DFT results

pyrargyrite (Ag3SbS3) [R3c] | r2SCAN, on the structure from HSE06 | electronic permittivity in r2SCAN: 7.28
La2NiSn4 [Amm2] | r²SCAN | calculated band gap: 0.00 eV
KAgF4 [I4/mcm] | GGA-PBE | formation energy: -1.77 eV per atom
La4C2IBr4 [Immm] | r2SCAN+rVV10 | calculated band gap: 0.00 eV
Ba2La2Cu4O9 [P4mm] | r²SCAN | largest atomic moment: 0.73 μB | magnetisation: 0.00 T | size of the spin polarisation at Fermi level: 0.0 % | lead of parallel spins over the best other order: -75.2 meV per magnetic atom
Ba2Mn3As2O2 [I4/mmm] | r²SCAN | magnetic moment: 0.00 μB per atom
KZnVO4 [Cc] | r²SCAN | calculated band gap: 3.92 eV
Ni2Ga3Bi [R-3m] | r²SCAN | density: 8.37 g/cm³ | energy above competing phases: 62 meV/atom | cohesive energy: 3.64 eV/atom | states at Fermi level: 0.31 per eV per atom
LiEuSb [Pnma] | r2SCAN+rVV10 | largest atomic moment: 6.89 μB | magnetisation: 1.06 T | size of the spin polarisation at Fermi level: 100 % | lead of parallel spins over the best other order: 13 meV per magnetic atom
Cu2GaAlSe4 [I-4] | r²SCAN | density: 5.16 g/cm³ | energy above competing phases: 1 meV/atom | cohesive energy: 3.70 eV/atom
YSn2IF6 [R-3m] | HSE | calculated band gap: 3.41 eV
Cs2MgVF6 [Fm-3m] | r²SCAN | density: 5.00 g/cm³ | energy above competing phases: 26 meV/atom | cohesive energy: 4.56 eV/atom
ZnNi2F9 [P1] | r2SCAN+U | density: 4.41 g/cm³ | energy above competing phases: 65 meV/atom
KCuCoF7 [P2_1] | HSE | band gap by HSE06: 3.41 eV
AuBF4 [Cmcm] | r²SCAN | volume: 15.2 Å³ per atom
dimercury(I) monofluorophosphate (Hg2PO3F) [Ibam] | r2SCAN+rVV10 | volume: 17.3 Å³ per atom; vs measured: volume 17.48 Å³/atom (298 K, diffraction)